Calculated properties

| Compound | Symmetry | Case | lab value | Theory | Result |
|---|---|---|---|---|---|
| lithium chromium oxide | C2/m | - | - | DFT-PBE | unit-cell edge length a 4.947 angstrom; b 2.942 angstrom; length of lattice vector c 5.127 angstrom; density 4.272 g/cc; ⟨dNN⟩ 2.028 angstrom; lattice angle β of the conventional cell 108.7 deg |
| BeS2SeZn2 | P3m1 | - | - | DFT-PBE | unit-cell edge length a 3.789 angstrom; length of lattice vector c 9.342 angstrom; density 4.044 g/cc; ⟨dNN⟩ 2.257 angstrom |
| O4OsSrZn | I4mm | at 6 GPa | - | DFT-PBEsol | unit-cell edge length a 3.748 angstrom; length of lattice vector c 12.29 angstrom; density 7.835 g/cc; ⟨dNN⟩ 1.959 angstrom; smallest first-neighbour distance of oxygen 1.874 angstrom; longest O–neighbour distance in the first coordination sphere 2.127 angstrom |
| Mo3Te8W | P-6m2 | - | - | rVV10 | unit-cell edge length a 3.604 angstrom; length of lattice vector c 28.52 angstrom; density 7.724 g/cc; ⟨dNN⟩ 2.771 angstrom |
| CdGeO2Br2 | Pmm2 | at 6 GPa | - | PBE+D3(BJ) | unit-cell edge length a 3.351 angstrom; b 3.619 angstrom; length of lattice vector c 8.458 angstrom; density 6.100 g/cc; ⟨dNN⟩ 2.154 angstrom; smallest first-neighbour distance of cadmium 2.174 angstrom |
| MoN2W | Pmma | - | - | DFT-PBE | unit-cell edge length a 5.744 angstrom; b 2.860 angstrom; length of lattice vector c 4.950 angstrom; density 12.57 g/cc; ⟨dNN⟩ 2.180 angstrom; smallest first-neighbour distance of molybdenum 2.196 angstrom |
| aluminium chloride | C2/m | (001)-plane biaxial strain: +1.2% | AlCl3 (C2/m): a = 5.914, b = 10.234, c = 6.148 Å (diffraction structure refinement, on the paper's own axes); unstrained AlCl3 (C2/m): density = 2.44 g/cm³ (given as relative density) | PBE+D3(BJ) | unit-cell edge length a 6.013 angstrom; b 10.41 angstrom; length of lattice vector c 6.183 angstrom; density 2.412 g/cc; ⟨dNN⟩ 2.340 angstrom; smallest first-neighbour distance of chlorine 2.339 angstrom |
| KLaO6TiZr | I-4 | (001)-plane biaxial strain: +3% | - | DFT-r2SCAN | unit-cell edge length a 5.791 angstrom; length of lattice vector c 7.997 angstrom; density 5.116 g/cc; ⟨dNN⟩ 2.122 angstrom; smallest first-neighbour distance of oxygen 1.934 angstrom; longest O–neighbour distance in the first coordination sphere 2.138 angstrom |
| Al4AsBa2P3 | P21 | under uniaxial strain of -1.5% in the [100] direction | - | DFT-PBE | unit-cell edge length a 7.312 angstrom; b 9.917 angstrom; length of lattice vector c 7.636 angstrom; density 3.652 g/cc; ⟨dNN⟩ 2.590 angstrom; smallest first-neighbour distance of arsenic 2.519 angstrom |
| SnGeSSe3 | P3m1 | - | - | r²SCAN+D3(BJ) | unit-cell edge length a 3.669 angstrom; length of lattice vector c 12.22 angstrom; density 5.364 g/cc; ⟨dNN⟩ 2.592 angstrom; smallest first-neighbour distance of selenium 2.576 angstrom; longest Se–neighbour distance in the first coordination sphere 2.666 angstrom |
| Ba2Bi2Zn | Ibam | - | a = 7.28, b = 14.325, c = 7.089 Å (200 K, diffraction, on the paper's own axes) | DFT-PBEsol | unit-cell edge length a 7.241 angstrom; b 14.26 angstrom; length of lattice vector c 7.041 angstrom; density 6.923 g/cc; ⟨dNN⟩ 3.041 angstrom |
| BaSSb2Ti2 | P4/mmm | - | - | DFT-PBEsol | unit-cell edge length a 4.681 angstrom; length of lattice vector c 6.507 angstrom; density 5.924 g/cc; ⟨dNN⟩ 2.677 angstrom |
| GeHfSiTi | Pm | - | - | DFT-PBEsol | unit-cell edge length a 5.168 angstrom; b 3.687 angstrom; length of lattice vector c 7.280 angstrom; density 8.374 g/cc; ⟨dNN⟩ 2.543 angstrom; lattice angle β of the conventional cell 110.8 deg |
| Hf2Pt2SSe7 | P3m1 | +0.75% biaxial strain in the (0001) plane | - | PBE+D3(BJ) | unit-cell edge length a 3.732 angstrom; length of lattice vector c 22.25 angstrom; density 8.240 g/cc; ⟨dNN⟩ 2.575 angstrom; smallest first-neighbour distance of selenium 2.515 angstrom; longest Se–neighbour distance in the first coordination sphere 2.686 angstrom |
| O4TiW | Cmmm | (100)-plane biaxial strain: -4.5% | - | DFT-PBE | unit-cell edge length a 6.805 angstrom; b 6.614 angstrom; length of lattice vector c 2.746 angstrom; density 7.947 g/cc; ⟨dNN⟩ 1.927 angstrom; smallest first-neighbour distance of oxygen 1.888 angstrom |
| NaLiNb2O6 | R3 | at 8 GPa | - | DFT-PBEsol | unit-cell edge length a 5.222 angstrom; length of lattice vector c 13.54 angstrom; density 4.855 g/cc; ⟨dNN⟩ 1.934 angstrom; smallest first-neighbour distance of lithium 2.078 angstrom; dilatation ΔV/V -5.979 % |